(001)-oriented tetragonal SrSnO3 surface
functional: band alignment in G0W0 (on r²SCAN's bands)
remark: from the mean of two faces 1.5 eV apart; about 1.7 eV more on a face of like energy; the crystal distorts in a learned potential
IP (G0W0, most stable surface): 6.59 eV
EA (G0W0): 2.43 eV
experiment: SrSnO3 (Pnma): ionisation energy 7.923 eV (film, 11 nm, in situ UPS)

CsHg(NO3)Cl2 (P63/mmc)
functional: G0W0 from r²SCAN
calculated Eg^G₀W₀: 6.17 eV
experiment: band gap 3.1 eV

Ru63Ir (Fmm2)
functional: r2SCAN
mass density: 12.60 g/cm³
ΔE vs. competing phases: 1 meV/atom
cohesive energy Ec: 6.31 eV per atom
N(EF): 0.72 per eV per atom

rhombohedral Y7ScIn8Te16 (R-3m, no. 166)
functional: HSEsol
total magnetic moment per atom: 0.0 μB per atom

Cu3Pt3S8 (R-3m)
functional: r2SCAN
formation energy: -0.4 eV per atom

hexagonal Ba3LaIr2O9 (P6_3/mmc, no. 194), neutral O vacancy (V_O)
functional: PBEsol
vacancy-induced change in total magnetic moment: 0.00 μ_B

ZnGaAlO4 (Cmcm)
functional: r2SCAN
cell volume per atom: 10 Å^3/atom

hexagonal FeIr (P-6m2, no. 187)
functional: r2SCAN
cell volume per atom: 13 Å^3/atom

cubic Cd3ZnS4 (P-43m, no. 215)
functional: r2SCAN
mass density: 4.63 g/cm³
ΔE vs. competing phases: 13 meV/atom
cohesive energy Ec: 2.90 eV per atom

(001)-oriented stannite Cu2CdSiTe4 surface
functional: r²SCAN+rVV10
surface formation energy: 0.5 J/m²

tetragonal AgMg2GaTe4 (I-42m, no. 121)
functional: r²SCANh
calculated minimum direct band gap: 2.29 eV
mass density: 4.76 g/cm³
ΔE vs. competing phases: 12 meV/atom

rock-salt ZrN (Fm-3m, no. 225)
functional: r2SCAN
cell volume per atom: 12 Å^3/atom
experiment: volume 11.99 Å³/atom (diffraction)

hexagonal HfTiB4 (P6/mmm, no. 191)
functional: r2SCAN
formation energy: -1.1 eV per atom

cubic Ni3Ga7 (Im-3m, no. 229)
functional: r2SCAN
bulk modulus K: 118 GPa

(011)-oriented orthorhombic BaSnS3 surface (Pnma, no. 62)
functional: r²SCAN+rVV10
ionization potential: 5.6 eV

Ti3V3Ge5 (C2/m)
functional: r2SCAN
rigidity modulus: 109 GPa
modulus of elasticity in tension: 264 GPa